First-principles data

Nb₂AuC (No. 194); r²SCAN; lattice parameter a: 3.162 Å; c-axis lattice parameter: 13.84 Å; crystallographic density D_x: 10.95 g cm⁻³; average nearest-neighbor distance: 2.362 Å; vs experiment: a = 3.175, c = 14.062 Å (powder, X-ray diffraction)